vdW-DF-C09 gives zirconium(IV) chloride in P2/c (remark: doubtful: it includes the strain energy of another functional's geometry) an E_form of -2.10 eV/atom. Measurements on it find a formation enthalpy of -980.5 kJ/mol (single crystal, 298 K).
rSCAN gives a Pt2Al3(10-10) slab in P-3m1 (t_film = 14.6 Å) a work function of 4.72 eV.
LDA gives a sheet of ordered W0.5Mo0.5S2 in Pm (thickness 1 layer) a CBM depth below vacuum of 4.27 eV.
PBE gives SrCu4As2 in R-3m an E_form of -0.35 eV/atom.
GFN1-xTB (tight binding) predicts that a Bi_{W} center in NbWS2Se2 in P3m1 (substitution level 1/4) (remark: doubtful: it relaxed to a cell whose proportions differ from the given one's by over 8%) has an average DOS within approximately ±0.4 eV of the Fermi level of 0.668 states/eV per atom.
PBEsol gives a Mo_{W} (q = 0) center in ordered W0.5Mo0.5N in P63/mmc (32 atoms per supercell, pure elements as reference) an E_f of -0.58 eV.
PBE gives an Y2HfGeO7(010) slab in Cm (t_film = 13.9 Å) (remark: doubtful: it includes the strain energy of another functional's geometry) a surface formation energy of 1.18 J/m^2.
PBE+D3 predicts that a NaGeN(11-20) slab in P63mc (t_film = 7.8 Å) has a CBM depth below vacuum of 1.98 eV.
PBE gives a Hf_{Sc} center in rock salt scandium mononitride (substitution level 1/16) an average DOS within approximately ±0.4 eV of the Fermi level of 0.069 states/eV per atom.
optB86b-vdW predicts that the (110) surface of B2 NiAl in Pm-3m (6.1 Å film) (remark: doubtful: it includes the strain energy of another functional's geometry) has a surface formation energy of 1.87 J/m^2.
PBE gives a Cd2AsCl(11-20) slab in P3m1 (t_film = 4.5 Å) an average nearest-neighbor distance of 2.563 Å, a slab thickness between the outermost nuclei of 3.361 Å and a minimum nearest-neighbour distance of 2.534 Å.
LDA predicts that a Pb_{In} center in Ti2InN in P63/mmc (substitution level 1/8) has an average DOS within approximately ±0.4 eV of the Fermi level of 0.547 states/eV per atom.
PBEsol predicts that the (100) surface of YAgTe2 in P-421m (3.5 Å film) has a CBM depth below vacuum of 4.16 eV.
HSE06 predicts that an ordered Cd0.5Hg0.5S0.5Se0.5(11-20) slab in P3m1 (t_film = 4.2 Å) has a calculated smallest direct gap of 2.767 eV.
PET-MAD-S 1.6 (machine-learned potential) gives W2Mo in Cmmm a volume of 15.9 Å³/atom.
r²SCAN predicts that ordered Zr0.25Hf0.25Ti0.5O2 in C222 (remark: doubtful: it includes the strain energy of another functional's geometry) has an excess enthalpy over a mechanical mixture of C222 ZrTi3O8 and C222 ZrHf3O8 of 14.09 meV atom⁻¹.
PBE+D3 predicts that a 2H-gallium(III) antimonide(11-20) slab (t_film = 8.5 Å) has a CBM depth below vacuum of 3.72 eV. As measured, GaSb (F-43m) has an electron affinity of 4.08 eV.
PBEsol predicts that an ordered Zr0.5Ti0.5Si(100) slab in Pmn21 (t_film = 3.7 Å) has an average nearest-neighbor distance of 2.502 Å, a slab thickness between the outermost nuclei of 2.090 Å and a minimum nearest-neighbour distance of 2.390 Å.
r²SCAN+rVV10 predicts that a Pd_{Co} center in CoCuSi2 in Pmc21 (substitution level 1/8) has an average DOS within approximately ±0.4 eV of the Fermi level of 0.288 states/eV per atom.
PBEsol predicts that a W_{Ta} center in alpha-tantalum metal (substitution level 1/32) has a cell length a of 3.278 Å, an avg. dopant–NN distance (8 neighbors) of 2.797 Å and a relative change in mean atomic volume of -0.403 %.
PBE+D3(BJ) gives a sheet of CdI2-type platinum(IV) selenide (thickness 1 layer) an E_form of -0.22 eV/atom.
PET-OMat-S (machine-learned potential) gives Nowotny–Juza lithium zinc phosphide a volume of 15.8 Å³/atom. Experimentally, it has a volume of 16.08 Å³/atom (diffraction).
PBEsol gives ordered In0.5Ga0.5P0.25Sb0.75 in Amm2 an excess enthalpy over a mechanical mixture of Amm2 Ga4PSb3 and Amm2 In4PSb3 of 15.46 meV atom⁻¹.
r²SCAN+rVV10 predicts that a sheet of CdI2-type hafnium(IV) selenide (2-layer slab) has a VBM depth below vacuum of 5.89 eV.
GFN1-xTB (tight binding) gives a V_{C} (q = 0) center (site 1 of 4) in NbSi3C4 in P3m1 (simulation box of 32 atoms) an average DOS within approximately ±0.4 eV of the Fermi level of 0.556 states/eV per atom.
HSE06@PBE predicts that a sheet of SnSSe in C2/m (thickness 1 layer) has a CBM depth below vacuum of 5.11 eV.
AM05 gives a Zr_{Pb} (q = 0) center in ordered PbZr0.5Ti0.5O3 in Pmm2 (simulation box of 30 atoms) (remark: doubtful: the moment doesn't fit the electron count, so bands are partly filled on this k-mesh) a M_tot per cell of 1.424 μ_B and a maximum atom-resolved spin moment of 0.404 μ_B.
PBE predicts that YSc2In2N5 in C2/m has an E_form of -0.95 eV/atom.
PBEsol gives ScAuGe in F-43m a me* of 0.63 m_0.
PBEsol predicts that ZrGa2-type TiAl2 has an average DOS within approximately ±0.4 eV of the Fermi level of 0.485 states/eV per atom.
PBEsol predicts that a RuCoSi4(110) slab in C2/m (t_film = 3.6 Å) has a surface formation energy of 2.01 J/m^2.
PBE gives the (010) surface of ZrTi2N3 in Immm (6.6 Å film) an average DOS within approximately ±0.2 eV of the Fermi level of 0.426 states/eV per atom.